| formula | symmetry | system | theory | remark | enthalpy of formation [eV per atom] | measured |
|---|---|---|---|---|---|---|
| ScSbSeTe2 | - | 2D form | optB88-vdW | - | -0.72 | - |
| Tl3PBr6 | #225 | - | PBEsol | doubtful: it includes the strain energy of another functional's geometry | -0.64 | - |
| K2AgVSe4 | #70 | - | TPSS | doubtful: it includes the strain energy of another functional's geometry | -0.85 | - |
| GaAlNP | #156 | - | SCAN | doubtful: it includes the strain energy of another functional's geometry | -0.61 | - |
| CaTaB4C4 | #83 | - | MACE-MPA-0 (machine-learned potential) | - | -0.07 | - |
| NbSiC2 | #156 | - | LDA | doubtful: it includes the strain energy of another functional's geometry | 0.05 | - |
| ScAu2CrO4 | P-3m1 | - | r2SCAN | doubtful: it includes the strain energy of another functional's geometry | -2.00 | - |
| Ag6InSn | #25 | - | PET-OMat-S (machine-learned potential) | - | 0.04 | - |
| Ge5S3Se7 | P3m1 | - | rev-vdW-DF2 | - | -0.16 | - |
| SnSiO4 | F-43m | - | revPBE | - | -1.62 | - |
| vacancy-ordered double perovskite Rb2PdI6 | - | - | PBEsol | - | -0.97 | - |
| ordered ZnSe0.5Te0.5 | #160 | - | SCAN | - | -0.60 | - |
| B2 AlRu | - | - | r2SCAN | - | -0.73 | formation enthalpy -124.1 kJ/mol (powder, direct synthesis calorimetry) |
| Zr2RuPtNi2Si4 | #21 | - | PBE | - | -0.83 | - |
| Pb2NbSnO6 | #123 | - | PBEsol | doubtful: it includes the strain energy of another functional's geometry | -1.84 | - |
| TiVSi2 | Pmm2 | - | PBE | - | -0.41 | - |